DFT results

Compound & Space group & Functional & Volume [Å³ per atom] & measured \\
\hline
Zn2Ga2O5 & Cmcm, #63 & r²SCAN & 11.6 & - \\
GdSn3V7WO28 & P1 & r²SCAN & 17.7 & - \\
CsAsS3 & C2/m, #12 & r2SCAN+rVV10 & 30.9 & - \\
Sn2PBr & R-3m, #166 & r2SCAN+rVV10 & 26.9 & - \\
La12PtBi6Se5 & C2/m, #12 & r2SCAN+rVV10 & 32.2 & - \\
K4Ta5W10N20 & Amm2, #38 & r2SCAN+rVV10 & 11.6 & - \\
norsethite BaMg(CO3)2 & R-3m, #166 & r²SCAN & 12.1 & volume = 12.21 Å³/atom (diffraction) \\
Rb3NbTeS3 & P1, #1 & r2SCAN+rVV10 & 34.2 & - \\
AgInSnSe2S2 & Imma, #74 & r²SCAN & 24.3 & - \\
MnTi6SnO16 & Cmm2, #35 & r2SCAN+U & 10.5 & - \\
Zr5Ru4Si & P4/mmm, #123 & r²SCAN & 17.4 & - \\
Na3Ga3Te2O12 & R-3c, #167 & r²SCAN & 13.6 & - \\
TiNbSnB3 & P-6m2, #187 & r²SCAN & 11.9 & - \\
Ti4Ge7TcF32 & P1, #1 & r2SCAN+U+rVV10 & 13.8 & - \\
TiNi8InGa6 & P4/mmm, #123 & r2SCAN+rVV10 & 12.4 & - \\
HgZn2BeTe4 & I-42m, #121 & r2SCAN+rVV10 & 27.9 & - \\
RbBO2 & Pnma & r2SCAN+rVV10 & 15.6 & RbBO2 (R-3c): volume = 16.12 Å³/atom (293 K, diffraction) \\
Rb3GdSc2O6 & I-42d & HSE06 & 20.4 & - \\
hexagonal Al4SiC4 & - & r²SCAN & 11.2 & volume = 11.20 Å³/atom (298 K, diffraction) \\
HgSn6As18 & R-3m & r2SCAN+rVV10 & 25.4 & - \\
Co2Al2Te5 & P6_3/mmc, #194 & r2SCAN+rVV10 & 26.1 & - \\
La2As3S & P2_1/m, #11 & r²SCAN & 24.9 & - \\
InSiAsO6 & P312 & r2SCAN+rVV10 & 9.9 & - \\
Na3BiTe3 & P213 & r2SCAN+rVV10 & 30.4 & - \\